We ran DFT-LDA on W3VS6Se2 (P3m1) and found that its net spin moment is 0.00 μB/atom.

When Hf3Zr2S5Te5 (P3m1) (+0.5% biaxial strain in the (0001) plane) is calculated with r2SCAN+D3(BJ), the E(ε) − E(0) is 0.388 meV/atom and the ⟨σ∥⟩ (tension positive) is 0.522 GPa.

When NaGaSe2 (I4/mcm) is calculated with DFT (PBE) (remark: doubtful: it includes the strain energy of another functional's geometry), the formation energy is -0.83 eV per atom.

We ran DFT (PBEsol) on Sr2Hf2O5Te (I422) (at 2 GPa) and found that its calculated minimum direct band gap is 1.696 eV.

We ran SevenNet-0 (machine-learned potential) on Al₄Ir₂NiRh (P4mm) (+2.25% biaxial (001) strain at constant perpendicular cell length) and found that its E(ε) − E(0) is 15.41 meV/atom and its ⟨σ∥⟩ (tension positive) is 7.759 GPa.

We ran DFT (PBEsol) on an ultrathin sheet of Bi₂SeTe₂ (under an in-plane biaxial strain of +0.75%) and found that its harmonic average of the effective mass of holes over crystal directions is 0.534 mₑ.

We ran DFT (PBEsol) on EuPbSeTe (R3m) (biaxially strained by +0.75% in the (0001) plane) and found that its maximum local spin moment is 6.614 μB, its E(ε) − E(0) is 0.524 meV/atom and its ⟨σ∥⟩ (tension positive) is 0.425 GPa.

When Nb₄SSe₇ (P3m1) (biaxially strained by -3% in the (0001) plane) is calculated with PBE+D3(BJ) (remark: doubtful), the DOS near EF (about ±0.4 eV) is 0.679 states/eV per atom.

When BeCd₂Te₃ (P3m1) is calculated with DFT (PBEsol), the bulk elastic modulus is 45 GPa.

We ran optB88-vdW on NiPd (R3̄m) (remark: doubtful: it includes the strain energy of another functional's geometry) and found that its energy difference ΔE with respect to the C2/m phase is 33.96 meV/atom.

When MgO₄Ti₂ (Fd3̄m) (-2.4% biaxial (001) strain at constant perpendicular cell length) is calculated with DFT (PBE), the DOS near EF (about ±0.4 eV) is 0.544 states/eV per atom, the E(ε) − E(0) is 14.44 meV/atom and the ⟨σ∥⟩ (tension positive) is -9.467 GPa.

When beta1-Ni₃Si (biaxially strained by +1% in the (001) plane) is calculated with DFT (PBEsol), the atomic volume is 10.5 A^3/atom.

We ran r2SCAN+D3(BJ) on NbMo2TaS8 (P-6m2) (at 1 GPa) and found that its relative volume change is -1.976 %.

When Hf₂N₅Ti₂Zr (I4/mmm) (biaxially strained by +0.75% in the (001) plane) is calculated with DFT-LDA, the calculated band gap is 0.00 eV.

We ran DFT (PBE) on Nb₃O₈Ta (C2/m) (under 15 GPa pressure) and found that its DOS near EF (about ±0.4 eV) is 0.404 states/eV per atom.

We ran DFT (PBEsol) on an ultrathin sheet of GaHgSe₂ and found that its average nearest-neighbor distance is 2.543 angstrom, its distance between the outermost atomic planes is 5.620 angstrom, its unit-cell parameter a is 3.614 angstrom and its average Hg-site bond length (4 nearest neighbors) is 2.717 angstrom.

We ran r2SCAN meta-GGA on As₂HfLi₅N (P4/mmm) and found that its C33 is 226.5 GPa, its C44 is 41.71 GPa, its Poisson's ratio (Voigt–Reuss–Hill average) is 0.201, its longitudinal acoustic velocity (polycrystalline average) is 5.403 km s⁻¹, its transverse acoustic velocity vT in polycrystalline form is 3.304 km s⁻¹ and its Debye temperature from elastic constants is 441.2 K.

Measurements on CaO (Fm-3m) find a volume of 13.94 Å³/atom (298 K, diffraction). We ran WC on CaO and found that its atomic volume is 13.6 A^3/atom.

We ran PBE0@PBE on GeO₄Si (I4̄m2) and found that its calculated minimum direct band gap is 6.841 eV.

We ran DFT (PBE) on Si₅Sn (P3m1) and found that its density ρ is 3.157 g/cm3, its average nearest-neighbor distance is 2.400 angstrom, its unit-cell parameter a is 3.999 angstrom, its cell parameter along the c axis is 9.843 angstrom and its average Sn-site bond length (4 nearest neighbors) is 2.549 angstrom.

We ran PBE+D3(BJ) on GaSbSe₂Te (R3m) and found that its formation energy is -0.26 eV per atom.

We ran DFT (PBEsol) on Ag2S (Cmcm) (+1.5% uniaxial strain along [100]) and found that its largest Ag–ligand distance in the first coordination shell is 2.644 angstrom and its average strain perpendicular to the loading direction is -1.135 %.

When MoS₄W (P6̄m2) is calculated with PET-OMAD-S+D3(BJ) (machine-learned potential) (remark: without LO-TO splitting), the highest-frequency Γ mode without LO–TO splitting is 469 cm-1.

When InMnNi2 (Fm-3m) is measured, the saturation moment per atom is 1.085 μB (low-temperature magnetization). When Heusler InMnNi₂ is calculated with DFT-LDA, the net spin moment is 0.97 μB/atom.